* MnCoPtGa [F-43m]: PET-OMat-S (machine-learned potential) Poisson's ratio (Hill average) 0.344, longitudinal speed of sound in a polycrystal 4.566 km/s, transverse speed of sound in a polycrystal 2.229 km/s, elastic Debye temperature 312.9 K
* cubic NiRh₃ [Pm3̄m]: MACE-MPA-0 (machine-learned potential) Poisson's ratio (Hill average) 0.296, longitudinal speed of sound in a polycrystal 6.064 km/s, transverse speed of sound in a polycrystal 3.262 km/s, elastic Debye temperature 454.6 K
* rock-salt InP [Fm-3m]: LDA Poisson's ratio (Hill average) 0.292, longitudinal speed of sound in a polycrystal 4.818 km/s, transverse speed of sound in a polycrystal 2.610 km/s, elastic Debye temperature 318.0 K; vs experiment: InP (F-43m): Poisson's ratio 0.36, longitudinal speed of sound 5.13 km/s; InP (zincblende, F-43m): transverse speed of sound 3.1 km/s (300 K), Debye temperature 321 K (300 K)
* W (tungsten): r2SCAN Poisson's ratio (Hill average) 0.285, longitudinal speed of sound in a polycrystal 5.276 km/s, transverse speed of sound in a polycrystal 2.894 km/s, elastic Debye temperature 381.9 K; vs experiment: Poisson's ratio 0.28 (bulk), longitudinal speed of sound 5.41 km/s (bulk (plate) velocity, drawn), transverse speed of sound 2.89 km/s (polycrystal, 295 K), Debye temperature 400 K (compiled low-temperature limit)
* cubic InCuAgSc [F4̄3m]: HSE12 Poisson's ratio (Hill average) 0.321